DFT results

[GGA-PBEsol] tetragonal cadmium zinc tin selenide CdZnSnSe4 (I-4), +1% biaxial strain in the (001) plane: V/N = 27 A^3/atom
[GGA-PBEsol] Pt7Sb (Fm-3m): V/N = 16 A^3/atom
[HSE] cubic intermetallic MgScCu2 (Fm-3m), +1% biaxial strain in the (111) plane: V/N = 17 A^3/atom
[WC] cubic intermetallic MgZrIrCo (F-43m): V/N = 15 A^3/atom
[r2SCAN+D3(BJ)-ATM] Na2SnCl4F2 (C2/m): V/N = 21 A^3/atom
[PET-OMAD-S+D3(BJ) (machine-learned potential)] rhombohedral InSiTe3 (R-3): V/N = 28 A^3/atom
[HSE06+D3(BJ)] trigonal TiZr2S3Se3 (P3m1): V/N = 21 A^3/atom
[vdW-DF] monoclinic Cu2ZnSiO4 (C2/m): V/N = 11 A^3/atom
[WC] LuO2 (Immm): V/N = 13 A^3/atom
[rVV10+U] monoclinic Pb2ZnO2Cl2 (C2/m): V/N = 21 A^3/atom
[r²SCAN] cubic intermetallic PdCuAl2 (Fm-3m): V/N = 14 A^3/atom
[GGA-PBEsol] orthorhombic Li5NBr2 (Immm), at 12 GPa: V/N = 13 A^3/atom
[GGA-PBEsol] tetragonal cadmium tungsten sulfide CdWS4 (I4_1/a) (remark: doubtful: it relaxed to a cell whose proportions differ from the given one's by over 8%): V/N = 25 A^3/atom
[PET-OMat-S (machine-learned potential)] WMoIrCo (Pmmm), +1.2% biaxial strain in the (001) plane: V/N = 14 A^3/atom
[HSE] cubic intermetallic FeNi7 (Fm-3m): V/N = 11 A^3/atom
[HSE] tetragonal cupric oxide (CuO) (P4_2/mmc): V/N = 11 A^3/atom; vs expt.: CuO (C2/c): volume 10.13 Å³/atom (diffraction)
[rev-vdW-DF2] monoclinic Sb2S2Te (C2/m): V/N = 28 A^3/atom
[LDA] molybdenum(VI) oxide-II (P2_1/m), +4.5% biaxial strain in the (001) plane: V/N = 12 A^3/atom; vs expt.: unstrained MoO3 (Pnma): volume 12.69 Å³/atom (diffraction)
[GGA-PBEsol] tetragonal intermetallic Zr8Fe3Ni (P422): V/N = 18 A^3/atom
[PET-OMat-S (machine-learned potential)] orthorhombic intermetallic WCr2 (Fmmm): V/N = 13 A^3/atom
[SevenNet-l3i5 (machine-learned potential)] cubic barium zirconium lead oxide Ba4Zr3PbO12 (Im-3m), -1.6% uniaxial strain along [111]: V/N = 15 A^3/atom
[HSE12s] cubic calcium magnesium silicide (CaMgSi) (F-43m): V/N = 26 A^3/atom; vs expt.: CaMgSi (Pnma): volume 22.68 Å³/atom (100 K, diffraction)
[r²SCAN] rhombohedral BiAlPAs (R3m): V/N = 28 A^3/atom
[PET-OMat-S (machine-learned potential)] LaMoN3 (Ama2): V/N = 16 A^3/atom